CdS (space group P63mc), Se substituting for S (site 2 of 4), 1 in 24 by DFT-PBE → lattice parameter a 4.200 Å, unit-cell edge length c 27.41 Å, doped-site bond distance d_avg, averaged over the 4 nearest neighbours 2.658 Å, relative variation of the volume per atom 0.557 %
chalcopyrite AgInSe2, zinc replacing silver, x_Zn = 25% by DFT-r2SCAN → calculated energy gap between occupied and unoccupied states 0.000 eV
Sn4Si4C5Ge3 (space group Pm), neutral Sn vacancy (site 1 of 4), 32-atom cell by DFT (LDA) → D(E) averaged from about 0.4 eV below to about 0.4 eV above E_F 0.188 states/eV per atom
rhombohedral LaGaO3 (space group R-3c), neutral Ga vacancy, 30-atom cell by DFT-PBE → calculated widest gap in the density of states around E_F 3.743 eV, calculated energy gap between occupied and unoccupied states 0.000 eV [measured: undoped LaGaO3 (orthorhombic perovskite, Pnma): band gap 4.4 eV]
GeSi3C3Sn (space group P3m1) by PET-OMat-S (machine-learned potential) → Voigt–Reuss–Hill shear modulus 78.80 GPa, Young's modulus E in the Hill approximation 196.7 GPa, single-crystal elastic constant C11 218.9 GPa, single-crystal elastic constant C12 69.94 GPa, single-crystal elastic constant C13 77.14 GPa, single-crystal elastic constant C33 298.6 GPa
Hf5ZrN6 (space group P2/m), neutral N vacancy (site 4 of 4), 24-atom cell by DFT (LDA) → D(E) averaged from about 0.4 eV below to about 0.4 eV above E_F 0.300 states/eV per atom
ordered In0.5Al0.5Sb (space group R3m), (11-20)-oriented surface, film 4.5 angstroms in thickness by DFT-PBE → calculated direct band gap 1.490 eV
ordered InSe0.5S0.5 (space group P4/mmm) by DFT-PBEsol → volume per atom 23.3 A^3/atom
NiCu4, (001) slab, approx. thickness: 11 Å, orientation: {311} (parent cubic basis) by DFT-PBE → lattice parameter a 2.551 Å, lattice parameter b 8.449 Å, mean nearest-neighbour distance 2.493 Å, thickness between the outermost atoms 9.551 Å
stishovite (SiO2) (space group P42/mnm), nitrogen replacing oxygen, +1% equibiaxial strain parallel to (001), N doping level 12.5% by revPBE → calculated widest gap in the density of states around E_F 3.377 eV, calculated energy gap between occupied and unoccupied states 0.152 eV [measured: undoped SiO2 (P42/mnm): optical gap 8.75 eV (single crystal, 290 K, optical absorption threshold)]
ScTaInC (space group P63mc), neutral antisite scandium on the tantalum sublattice, biaxially strained by +0.8% in the (0001) plane, cell of 32 atoms by DFT-PBEsol → D(E) averaged from about 0.4 eV below to about 0.4 eV above E_F 0.364 states/eV per atom
2H-SiC (space group P63mc) by DFT (LDA) → lattice parameter a 3.056 Å, unit-cell edge length c 5.016 Å, crystallographic density D_x 3.282 g/cm^3, mean nearest-neighbour distance 1.871 Å, avg. distance from C to its 4 NNs 1.875 Å [measured: a = 3.081, c = 5.039 Å (α, wurtzite), density 3.2 g/cm³ (2H wurtzite, single crystal, X-ray density, X-ray diffraction)]
wurtzite ZnS (space group P63mc), (10-10) surface, 6.6 Å film by PET-OMAD-S+D3(BJ) (machine-learned potential) → surface energy 0.72 J/m²
InGaAlP3 (space group P3m1) by PET-OMAD-S+D3(BJ) (machine-learned potential) → Voigt–Reuss–Hill shear modulus 36.50 GPa, Young's modulus E in the Hill approximation 94.86 GPa, single-crystal elastic constant C11 133.1 GPa, single-crystal elastic constant C12 53.26 GPa, single-crystal elastic constant C13 46.08 GPa, single-crystal elastic constant C33 153.3 GPa
TiS2 (space group P63/mmc), freestanding sheet, 3 layers thick by DFT (LDA) → cleavage energy E_cl 0.35 J/m²
AlN, (001) slab, approximately 10 Å thick, with In on the outermost Al sites by PBE0@PBE → calculated direct band gap 3.133 eV
In6Te2Se3S (space group Cm) by PET-OMAD-S+D3(BJ) (machine-learned potential) → Voigt–Reuss–Hill shear modulus 14.94 GPa, Young's modulus E in the Hill approximation 38.24 GPa, Poisson's ratio (Voigt–Reuss–Hill average) 0.280
baddeleyite-type TiO2 (space group P21/c), (001)-oriented surface, film 4.9 angstroms in thickness by DFT-PBE → calculated bandgap energy 2.81 eV [measured: bulk TiO2 (phase not stated): band gap 3.05 eV (above 800 K)]
L12 Pd3Sn, neutral tin-site vacancy, 32-atom supercell, Sn-rich conditions by PET-OMat-S (machine-learned potential) → formation energy 3.30 eV
CdO (space group Fm-3m), (110)-oriented surface, film 10.1 angstroms in thickness by DFT-PBE → E_vac − E_F 4.95 eV
Bi2Cl5F (space group I4/mmm) by PET-MAD-S 1.6 (machine-learned potential) → ΔH_f -1.29 eV per atom
Na3Cl2Br (space group P-6m2), (11-20)-oriented surface, film 6.0 angstroms in thickness by DFT-HSE06 → calculated direct band gap 5.151 eV
rock-salt HfC (space group Fm-3m), (001) surface, 20.9 Å film by DFT-PBE → D(E) averaged from about 0.2 eV below to about 0.2 eV above E_F 0.114 states/eV per atom
ordered RbCl0.5I0.5 (space group P4/mmm), sulfur replacing chlorine, 1 in every 8 substituted by DFT-PBEsol → lattice parameter a 4.149 Å, unit-cell edge length c 8.184 Å, doped-site bond distance d_avg, averaged over the 8 nearest neighbours 3.502 Å, relative variation of the volume per atom 0.115 %